Simulation summary

[r2SCAN+rVV10] C6H18Cl4P2Si (#14), at 1 GPa (remark: doubtful): harmonic average of the effective mass of holes over crystal directions = 2.816 m0
[SevenNet-0 (machine-learned potential)] TaWIr6 (#187), -1% (0001) biaxial strain: atomic volume = 15 Å³ per atom
[rev-vdW-DF2] B2PN (#187), Pmm2 ordering, 0% unlike pairs: energy relative to the ordered Amm2 structure = 398.4 meV atom⁻¹
[HSE] Pd2Al (#12): enthalpy of formation = -0.9 eV per atom
[PET-OMat-S (machine-learned potential)] Fe3CoPt2 (P2/m), -2.4% biaxial strain in the (010) plane: energy difference ΔE with respect to the unstrained lattice = 15.82 meV atom⁻¹, average in-plane stress (σxx + σyy)/2 (tensile > 0) = -8.012 GPa
[GGA-PBEsol] Y2Pt3PdZn2 (P3m1): atomic volume = 18 Å³ per atom
[r2SCAN+D3(BJ)] CuZrF6 (#87): crystal density = 3.596 g/cc, avg. NN distance rNN = 1.948 Å, length of lattice vector a = 5.462 Å, c = 8.322 Å, closest interatomic contact involving copper = 1.925 Å
[rev-vdW-DF2] HgO (I4/mmm): modulus of rigidity (Hill average) = 13.28 GPa, E_Hill = 38.46 GPa, Poisson's ratio from the Hill-averaged bulk and shear moduli = 0.448
[r2SCAN-L] Pt3Au5 (#65) (remark: doubtful): mean density of states in a window of roughly ±0.2 eV centred on EF = 0.473 states/eV per atom
[r²SCAN] Al3BAs3Sb (Amm2): enthalpy of formation = -0.3 eV per atom
[r²SCAN] D023 Pd3In, +0.5% strain applied along the [001] axis: strain averaged over the two transverse directions = -0.216 %
[PET-MAD-S 1.6 (machine-learned potential)] HfTa2W8 (#12): modulus of rigidity (Hill average) = 98.88 GPa, E_Hill = 255.2 GPa, Poisson's ratio from the Hill-averaged bulk and shear moduli = 0.290, polycrystalline longitudinal sound velocity = 4.287 km s⁻¹, transverse elastic wave velocity in the polycrystal = 2.329 km s⁻¹, ΘD (elastic) = 302.9 K
[HSE] ilmenite ZnSnO3: calculated minimum direct band gap = 3.448 eV [measured: optical gap = 3.7 eV (at an unstated temperature, by optical absorption)]
[DFT-LDA] ordered SnCd3S3.5Se0.5 (#156) (remark: doubtful: it includes the strain energy of another functional's geometry): enthalpy of formation = -0.5 eV per atom
[HSE] W2Pd3Pt3 (C222): calculated E_gap = 0.0 eV
[N12-SX] LuAgMo2O8 (#164), at 15 GPa: calculated minimum direct band gap = 4.071 eV [measured: LuAgMo2O8 (scheelite-type, I41/a) at ambient pressure: band gap = 3.08 eV]